compound	symmetry	functional	result	experimental value
rutile HfO$_{2}$	-	PBE	V/N 12.7 Å³/atom	HfO2 (P21/c): volume 11.53 Å³/atom (diffraction)
W$_{3}$TiSi$_{5}$	Cm	optB88-vdW	calculated electronic band gap 0.00 eV	-